Calculated properties

* stannite Cu2CdGeSe4 (space group I-42m), +1.6% uniaxial strain along [100], other dimensions held: PET-OMat-S+D3(BJ) (machine-learned potential) (remark: without LO-TO splitting) highest zone-center phonon frequency 260 cm⁻¹ [experiment: unstrained Cu2CdGeSe4 (Pmn21): highest zone-centre phonon 277 cm⁻¹ (powder, 295 K, micro-Raman)]
* InRuZr2 (space group P4/mmm, #123), at 4 GPa: r2SCAN (remark: without LO-TO splitting) highest zone-center phonon frequency 217 cm⁻¹